Computed values

LAK predicts that Bi₂O₂Se (No. 139) (uniaxial strain ∥ [100]: -0.75%) has an orientationally averaged effective hole mass (harmonic average) of 0.557 mₑ, a strain energy of 0.464 meV/atom and a uniaxial stress (tension positive) of -0.938 GPa. Measurements on unstrained Bi2O2Se (I4/mmm) find a hole mass of 0.3 m_e (single crystal, transverse, ARPES).
r²SCAN+SOC gives hexagonal NiO₃Sr (No. 194) (+1.6% (11-20) biaxial strain) (remark: doubtful) an orientationally averaged effective hole mass (harmonic average) of 3.868 mₑ.